First-principles data

formula; symmetry; case; measured; method; remark; result
LaPtZnAl2; I4mm; in the SrPtZnAl2 lattice; -; r2SCAN-L; -; computed bandgap 0.00 eV
ordered MgS0.25Se0.75; Pm-3m; at a pressure of 12 GPa; -; DD-PBE0; -; computed lowest direct band-gap energy E_dir 3.152 eV
lithium hydroselenide (LiHSe); Cc; under uniaxial strain of -1.6% in the [001] direction; -; PBEsol; -; computed bandgap 2.57 eV
Sr2AlTaO6; I4/m; on the lattice of Sr2AlBiO6; -; PET-MAD-S 1.6 (machine-learned potential); doubtful; lowest Γ-point phonon frequency excluding acoustic modes (imaginary reported as negative) 67.75 cm⁻¹
B2NAs; Pmn21; -; -; RPA@r2SCAN; -; enthalpy of formation 0.00 eV/atom
ordered AlP0.5Sb0.5; P3m1; -; -; PBEsol; without LO-TO splitting; top zone-centre optical mode 412 cm⁻¹
AgAs; P-3m1; -; -; SCAN; doubtful: it includes the strain energy of another functional's geometry; enthalpy of formation 0.18 eV/atom
gray tin (elemental tin); -; under uniaxial strain of -1% in the [110] direction; unstrained Sn (Fd-3m): band gap = 0 eV (at an unstated temperature); PBEsol; -; computed bandgap 0.00 eV
Cs2PbF6; P-3m1; -; -; TPSS; doubtful: it includes the strain energy of another functional's geometry; enthalpy of formation -2.45 eV/atom
BeMgCd2Te4; Cm; -; -; AM05; -; electron band mass 0.12 m0
cubic spinel zinc orthogermanate; -; -; Zn2GeO4 (hexagonal, R-3): refractive index = 1.802 (at 589 nm, along c); HLE16; -; "ε∞ (isotropic average) 3.507; long-wavelength index of refraction (isotropic average) 1.873; birefringence Δn (ne − no) 0.000"
alpha-BaHfP2O8; -; under uniaxial strain of +1.5% in the [001] direction; -; r²SCAN; -; "strain energy 0.970 meV/atom; uniaxial stress (tension positive) 1.396 GPa"
BaRhAs2; R-3m; -; -; PBEsol; -; compression modulus 81 GPa
PdAu4Sn; C2/m; -; -; SevenNet-l3i5 (machine-learned potential); -; enthalpy of formation -0.12 eV/atom
SrTiPt2Ga; I-4m2; -; -; r2SCAN-L; -; volume per atom 20.3 Å³/atom
Zr2Fe; Cmcm; -; -; PBEsol; -; enthalpy of formation -0.11 eV/atom
HfNi2B2; I4/mmm; -; -; PBEsol; -; compression modulus 257 GPa
RbAg2RhF6; R-3; -; -; rVV10; -; electron band mass 0.56 m0
Mg2LuZn4; I4/mmm; -; -; rVV10; -; computed bandgap 0.00 eV
CaNiSi3; I4mm; -; -; SevenNet-0 (machine-learned potential); without LO-TO splitting; top zone-centre optical mode 353 cm⁻¹
Ir4Ga3Ge; P4/mmm; -; -; r²SCAN; -; volume per atom 14.0 Å³/atom
Y6AlCr2N3; C2/m; -; -; HSE06; not the ground state; volume per atom 20.3 Å³/atom
ordered VW0.5Mo0.5; Fm-3m; at a pressure of 6 GPa; -; v2-sregTM; -; "electronic density of states near the Fermi level (within about 0.2 eV) 0.738 states/eV per atom; mean Fermi velocity ⟨vF⟩ 6.095 10⁵ m/s"
Ta2V5; I4/mmm; -; -; r²SCAN; -; "density 9.932 g/cc; average distance from each atom to its closest neighbor 2.636 Å; length of lattice vector a 3.089 Å; unit-cell edge length c 21.61 Å; ⟨d⟩ from the V site to its 8 NNs 2.630 Å"